DFT results

According to SevenNet-l3i5 (machine-learned potential), Pd2In3 in P-3m1 has a volume of 20.8 Å³ per atom.
At the HSEsol level, the (100) surface of SnSi2 in I41/amd (4.1 Å film, hydrogen-capped) shows a calculated band gap of 2.00 eV.
At the PET-MAD-S 1.6 (machine-learned potential) level, P substituting for C (site 1 of 3) in SnSi4C5 in I-4m2 (1 in 25) shows a substitution energy of 0.72 eV.
At the PBEsol level, trigonal ordered Cd0.5Hg0.5Te(11-20) in #156 (thickness t = 9.2 Å) shows an ionization potential of 5.22 eV.
At the PBE level, trigonal ordered Mg0.5Zn0.5O(11-20) in #156 (thickness t = 4.9 Å) shows a calculated band gap of 2.06 eV. Experimentally, Mg0.5Zn0.5O (alloy) has a band gap of 4.5 eV (film, metastable solid solution).
According to PBEsol, the (010) surface of SrTaNO2 in Pmc21 (17.2 Å film) has a surface energy of 1.84 J/m².
According to r²SCAN, aluminum replacing silicon (next to 1 Si and 3 Sn) in trigonal SnGe7Si4 in #156 (sublattice concentration 1/12) has a calculated gap between filled and empty levels of 0.000 eV.
At the PBE level, monoclinic WAs2(100) in #12 (thickness t = 4.0 Å) shows a surface energy of 1.14 J/m².
According to PBE, monoclinic LuNbO4(001) in #4 (thickness t = 5.3 Å) has a surface energy of 1.70 J/m².
At the PBE+D3(BJ) level, arsenic replacing sulfur in 2H-MoS2 in #194 ((0001)-oriented, in-plane biaxial strain of +3.6%, 1 of 16 sites doped) shows a lattice constant a of 3.261 Å, a lattice constant c of 11.78 Å, a mean distance from the doped site to its 3 nearest neighbours of 2.542 Å and a change in volume per atom of -1.187 %.
At the PBEsol0 level, stishovite (SiO2) shows a calculated widest gap near the Fermi level of 7.622 eV and a calculated gap between filled and empty levels of 7.622 eV. In experiments on it, the optical gap is 8.75 eV (single crystal, 290 K, optical absorption threshold).
At the PBE+D3 level, a 2D sheet of Mg2Sb2SeS5 shows a calculated band gap of 1.24 eV.
According to HSE06, trigonal BP in #156 has a calculated widest gap near the Fermi level of 1.068 eV and a calculated gap between filled and empty levels of 1.068 eV. In the lab, BP (zinc blende, F-43m) shows a band gap of 2.0 eV.
At the PW91 level, orthorhombic Fe3PdPt3Ni5 in #47 shows a density of states within about 0.4 eV of the Fermi level of 0.932 states/eV per atom, a spin polarisation near the Fermi level of -50.21 % and a largest spin moment on one atom of 3.046 μB.
At the r2SCAN+D3(BJ) level, scandium replacing titanium in monoclinic TiS3 in #11 (25% Sc substitution) shows a lattice constant a of 5.033 Å, a lattice constant b of 3.409 Å, a lattice constant c of 8.919 Å, a mean distance from the doped site to its 8 nearest neighbours of 2.631 Å and a change in volume per atom of 3.286 %.
At the LAK level, rhombohedral ordered GaP0.5Sb0.5 in #160 shows a density of states within about 0.4 eV of the Fermi level of 0.025 states/eV per atom.